First-principles data

Calculations on GeSc2Se2Te2 [R3m, #160] with rVV10 yield an atomic volume of 27.4 Å3/atom.
In experiments on unstrained ZnO (P63mc), the volume is 11.90 Å³/atom (293 K, diffraction). With rigid-ion Morse (force field), we obtain for rock-salt zinc(II) oxide [Fm-3m, #225] (+1% strain applied along the [110] axis) an atomic volume of 9.1 Å3/atom.
With SevenNet-l3i5 (machine-learned potential), we obtain for HfNbO6Pb2 [P4/mmm, #123] an atomic volume of 14.2 Å3/atom.
Calculations on AgGa2Li [P2/m, #10] with MACE-MPA-0 (machine-learned potential) yield an atomic volume of 16.5 Å3/atom.
In experiments on unstrained Sr2PdO3 (Immm), the volume is 15.10 Å³/atom (diffraction). With PBE, we obtain for Sr2PdO3 [Immm] (+1.5% biaxial strain in the (100) plane) an atomic volume of 15.9 Å3/atom.
In experiments on unstrained SiC (24-layer polytype, R3m), the volume is 10.37 Å³/atom (diffraction). Calculations on B1 silicon carbide (+3.6% strain applied along the [111] axis) with GFN1-xTB (tight binding) yield an atomic volume of 9.5 Å3/atom.
Calculations on O6PbSr2Ti [P4/mmm, #123] with SevenNet-0 (machine-learned potential) yield an atomic volume of 14.0 Å3/atom.
Measurements on AlSb (F-43m) find a volume of 28.86 Å³/atom (diffraction). With PET-MAD-S 1.6 (machine-learned potential), we obtain for aluminum antimonide [F-43m, #216] an atomic volume of 29.6 Å3/atom.
With PET-OMat-S (machine-learned potential), we obtain for Co6NbW [P-6m2, #187] an atomic volume of 11.8 Å3/atom.
Calculations on AlAsGaN [P1, #1] with r2SCAN yield an atomic volume of 16.4 Å3/atom.
Calculations on As2Ga5P3 [R3m, #160] with PBEsol yield an atomic volume of 21.1 Å3/atom.
Calculations on Ag2AsClTl2 [Pmn2_1, #31] (-2% strain applied along the [001] axis) with PET-MAD-S 1.6 (machine-learned potential) yield an atomic volume of 27.9 Å3/atom.
With PBEsol, we obtain for AlCoCuTi [P4mm, #99] (-0.5% strain applied along the [100] axis) an atomic volume of 12.6 Å3/atom.
Measurements on unstrained InGaO3 (P63/mmc) find a volume of 11.42 Å³/atom (diffraction). Calculations on InGaO3 [Cm] (+1% uniaxial strain along [001]) with MACE-MPA-0 (machine-learned potential) yield an atomic volume of 12.4 Å3/atom.
With r2SCAN, we obtain for Al2InN5Sc2 [Imm2, #44] (Imm2 site ordering, fraction of unlike pairs = 68%) an atomic volume of 10.5 Å3/atom.
With MACE-MPA-0 (machine-learned potential), we obtain for AlGaIn2Te6 [P1, #1] an atomic volume of 35.7 Å3/atom.